First-principles data

GGA-PBE gives ZrTi2O6 (space group C222, #21) an average volume per atom of 22 Å³/atom. GGA-PBEsol gives NaMnO2 (space group P-1) (-2.4% biaxial strain in the (001) plane) an average volume per atom of 10 Å³/atom. In the lab, unstrained NaMnO2 (C2/m) shows a volume of 10.70 Å³/atom (diffraction). GGA-PBE gives GeC5Si2 (space group Cm, #8) (uniaxial strain ∥ [100]: -1%) an average volume per atom of 10 Å³/atom. r²SCAN predicts that AgCuO (space group P4_322, #95) has an average volume per atom of 15 Å³/atom. GGA-PBEsol gives GaAl3P3As (space group R3m) an average volume per atom of 21 Å³/atom. GGA-PBEsol predicts that InCl (indium monochloride) (space group Cmcm, #63) has an average volume per atom of 28 Å³/atom. Experiment gives InCl (P213) a volume of 29.56 Å³/atom (diffraction). optB88-vdW gives Mo3CB2 (space group Amm2, #38) an average volume per atom of 11 Å³/atom. r²SCAN gives Sn4GeSi7 (space group Cm, #8) an average volume per atom of 25 Å³/atom. RPBE predicts that ordered Ga0.5Al0.5Sb (space group P3m1, #156) has an average volume per atom of 31 Å³/atom. GGA-PBE predicts that ordered Si0.5Sn0.5 (space group Pm-3m, #221) has an average volume per atom of 22 Å³/atom. GGA-PBEsol gives YSc2AlN4 (space group I-4m2, #119) ((001)-plane biaxial strain: +0.75%) an average volume per atom of 12 Å³/atom. r2SCAN+D3(BJ) predicts that ZrSnSe4 (space group P-3m1, #164) ((0001)-plane biaxial strain: -1%) has an average volume per atom of 26 Å³/atom. PET-MAD-S 1.6 (machine-learned potential) predicts that In8SeS4Te3 (space group Cmm2) (+0.75% uniaxial strain along [001]) has an average volume per atom of 29 Å³/atom. GGA-PBEsol gives ordered Mg0.5Hg0.5Se0.5Te0.5 (space group R3m, #160) (uniaxial strain ∥ [1-100]: -3%) an average volume per atom of 30 Å³/atom. GGA-PBEsol predicts that KMgBi (space group P4/nmm, #129) has an average volume per atom of 33 Å³/atom. MACE-MPA-0 (machine-learned potential) predicts that Mn3Ru3In2C2 (space group P4mm) has an average volume per atom of 13 Å³/atom. GGA-PBE predicts that ZnO (zinc(II) oxide) (space group P4_2/mmc, #131) has an average volume per atom of 12 Å³/atom. As measured, ZnO (P63mc) has a volume of 11.90 Å³/atom (293 K, diffraction). GFN1-xTB (tight binding) predicts that In2GaAlN4 (space group Pm) (-1% uniaxial strain along [001]) has an average volume per atom of 15 Å³/atom. PET-OMat-S (machine-learned potential) gives ordered AlAs0.25Sb0.75 (space group Cm, #8) ((010)-plane biaxial strain: -1.5%) an average volume per atom of 28 Å³/atom. AM05 gives Lu2CoRu5B4 (space group Cmmm, #65) ((010)-plane biaxial strain: +2%) an average volume per atom of 13 Å³/atom. rigid-ion Morse (force field) predicts that SnTiO4 (space group F-43m, #216) has an average volume per atom of 26 Å³/atom. GGA-PBEsol gives AuCo4Al5 (space group Cm, #8) an average volume per atom of 13 Å³/atom. GGA-PBE gives TiPdZn2 (space group Fm-3m, #225) (uniaxial strain ∥ [110]: +2.4%) an average volume per atom of 15 Å³/atom. PET-MAD-S 1.6 (machine-learned potential) predicts that ordered AlSe0.25S0.75 (space group Pm, #6) has an average volume per atom of 24 Å³/atom.